We ran LDA on PdGeS4 in P2/m, no. 10 and found that its computed smallest direct gap is 0.652 eV. We ran PBEsol on MgAl2Se4 in I-42m and found that its computed smallest direct gap is 2.076 eV. When 4H-SnS2 in P63mc (+2% biaxial strain in the (0001) plane, other dimensions held) is calculated with rev-vdW-DF2, the computed smallest direct gap is 1.196 eV. Experimentally, unstrained SnS2 (CdI2 type, P-3m1) has a smallest direct gap of 2.88 eV (single crystal, forbidden direct transitions, optical absorption). When cristobalite-type aluminium phosphate in I-4, no. 82 (uniaxial strain ε = +0.75% along [100]) is calculated with HSE06, the computed smallest direct gap is 7.492 eV, the energy relative to the unstrained cell is 0.011 meV/atom and the uniaxial stress, positive in tension is 0.416 GPa. We ran HSE12 on LiAlSiSe4 in I-4, no. 82 and found that its computed smallest direct gap is 3.983 eV, its shear modulus (Hill average) is 18.93 GPa, its Young's modulus (Hill average) is 46.98 GPa, its elastic constant C11 is 48.90 GPa, its elastic constant C12 is 10.70 GPa and its elastic constant C13 is 27.52 GPa. We ran LDA on Ga2AlBP4 in P3m1, no. 156 and found that its computed smallest direct gap is 0.618 eV. When ZrS2 (zirconium(IV) sulfide) in R-3m, no. 166 (+0.5% (0001) biaxial strain) is calculated with GW (G0W0@r2SCAN), the computed smallest direct gap is 2.534 eV. When Li5PSe in P4/mmm (on the lattice of Li5PS) is calculated with MS0, the computed smallest direct gap is 2.766 eV. When IrSF in P3m1, no. 156 is calculated with DD-RSH-CAM, the computed smallest direct gap is 3.471 eV. We ran mBJ on SnGe6Si in I-4, no. 82 and found that its computed smallest direct gap is 0.798 eV. We ran HSE06 on Cs3RbS2 in P-4m2, no. 115 (1 GPa) and found that its computed smallest direct gap is 2.939 eV. We ran TPSSh on Ga4NP2As in Cm, no. 8 and found that its computed smallest direct gap is 0.263 eV. When Cs2Mg2PAs in P4mm, no. 99 is calculated with mBEEF, the computed smallest direct gap is 1.950 eV. When Mg2PbSiP4 in I-4 is calculated with r2SCAN, the computed smallest direct gap is 1.534 eV. We ran HISS on InGa4P5 in R3m and found that its computed smallest direct gap is 2.357 eV. We ran evGW0@r2SCAN on β-gallium(III) oxide (+2% [010] uniaxial strain, lateral dimensions fixed) and found that its computed smallest direct gap is 4.494 eV. When unstrained Ga2O3 (β, C2/m) is measured, the smallest direct gap is 4.9 eV (ARPES). We ran HSE06 on SiC in Imm2 and found that its computed smallest direct gap is 2.591 eV. Experimentally, SiC (cubic, F-43m) has a smallest direct gap of 6.0 eV (300 K). We ran PBEsol on RbTl2NbSe4 in I-42m, no. 121 (1 GPa) and found that its computed smallest direct gap is 1.696 eV. We ran r2SCAN0 on stannite Cu2ZnGeTe4 and found that its computed smallest direct gap is 1.228 eV. When HfSn2SiO8 in Cmm2, no. 35 is calculated with HSE06, the computed smallest direct gap is 3.874 eV. We ran HSE06 on In2GaAl3As6 in P3m1 and found that its computed smallest direct gap is 1.100 eV. When KSnP in P3m1, no. 156 is calculated with HSE06, the computed smallest direct gap is 1.468 eV. When NaLi3O2 in P-4m2, no. 115 is calculated with PBEsol, the computed smallest direct gap is 3.876 eV. We ran HSE06 on Sc2AlN3 in I4/mmm, no. 139 (-1% (001) biaxial strain) and found that its computed smallest direct gap is 1.445 eV, its energy relative to the unstrained cell is 3.052 meV/atom and its mean in-plane stress, positive in tension is -4.559 GPa. When ZnGaAlSeTe3 in P1, no. 1 is calculated with HSE06, the computed smallest direct gap is 2.403 eV. When SrCaSn2O6 in Imm2, no. 44 is calculated with LDA, the computed smallest direct gap is 2.214 eV. When thortveitite-type In2Ge2O7 in C2/m (+2.4% shear strain between [100] and [010]) is calculated with SCAN+rVV10, the computed smallest direct gap is 2.627 eV. Experimentally, unstrained In2Ge2O7 (C2/m) has a band gap of 4.43 eV. We ran DD-r2SCANH+SOC on CaBi2S4 in Cmcm, no. 63 and found that its computed smallest direct gap is 0.934 eV. When Cd7S3Te4 in Imm2, no. 44 is calculated with HISS, the computed smallest direct gap is 1.350 eV. We ran r2SCANh on In5P3As2 in R3m, no. 160 and found that its computed smallest direct gap is 0.994 eV. Measurements on In5P3As2 (alloy, F-43m) find a band gap of 0.93 eV (film, 4 K, photoluminescence). We ran r2SCAN+D3(BJ)-ATM on In3AlSbAs3 in R3m and found that its computed smallest direct gap is 0.311 eV. When Rb2MgCl2Br2 in I4/mmm is calculated with HSE06, the computed smallest direct gap is 5.636 eV and the hole mass (harmonic mean over directions) is 1.940 m_e.